Q: What does r2SCAN, of the electrons alone, at long wavelengths give for HgCs₂GeTe₄ in I4̄2m?
A: The index of refraction is 2.611 and the n_max − n_min is 0.487.

Q: What does r2SCAN give for Au₃Ag₂Ba in P6/mmm?
A: The highest Γ-point phonon frequency without LO–TO splitting is 173 1/cm, the lowest optic-mode frequency ω_opt,min is 39 1/cm and the in-phase vibration frequency of Ba and its periodic replicas is 72.5 1/cm.

Task: estimate the r2SCAN result for Mg3WO6 in R-3.
Answer: BTE-calculated LTC along the a axis at 300 K using r2SCAN 3.79 W/mK, lattice thermal conductivity along the b axis at 300 K (BTE, r2SCAN) 3.79 W/mK, κ_L,c(300 K) from DFT (r2SCAN) + phonon BTE 3.38 W/mK, phonon mean free path at which the normalized cumulative κ_L reaches 0.5 (BTE with r2SCAN, T = 300 K) 27.5 nm, Tr(κ_L)/3 of the isotopically pure material at 300 K (BTE, r2SCAN functional) 3.67 W/mK and r2SCAN BTE 4ph share of heat-carrying phonon scattering at T = 300 K 7.6 %

Measurements on LaGaO3 (Pnma) find a band gap of 4.4 eV.
Task: estimate the HSE06 result for orthorhombic LaGaO3 in Pnma.
Answer: calculated energy band gap 5.5 eV

Experimentally, Co0.75Mn0.25 (alloy, Fm-3m) has an ordered moment of 0.6 μB (for Co, average moment) and a saturation moment per atom of 0.5 μB (magnetisation).
Task: estimate the r2SCAN result for Co₃Mn in Fm3̄m.
Answer: maximum local magnetic moment 3.36 Bohr magnetons, volume magnetization μ_0M 2.30 T, magnitude of the spin polarization at the Fermi level 55 % and FM stabilisation energy against the most favourable competing order 200 meV per magnetic atom

Q: What does r2SCAN+U give for UCrRbO₆ in P2₁/c?
A: The bulk modulus B is 40 GPa.

Q: What does r2SCAN+rVV10 give for Ba8Pt3P in R-3m?
A: The elastic shear modulus is 6 GPa and the Young's modulus E is 16 GPa.

When LaB6 (Pm-3m) is measured, the bulk modulus is 164 GPa (CaB6 type).
Task: estimate the r2SCAN, Reuss's bound at 300 K result for LaB₆ in Pm3̄m.
Answer: r2SCAN Reuss-averaged bulk modulus at 300 K 172.7 GPa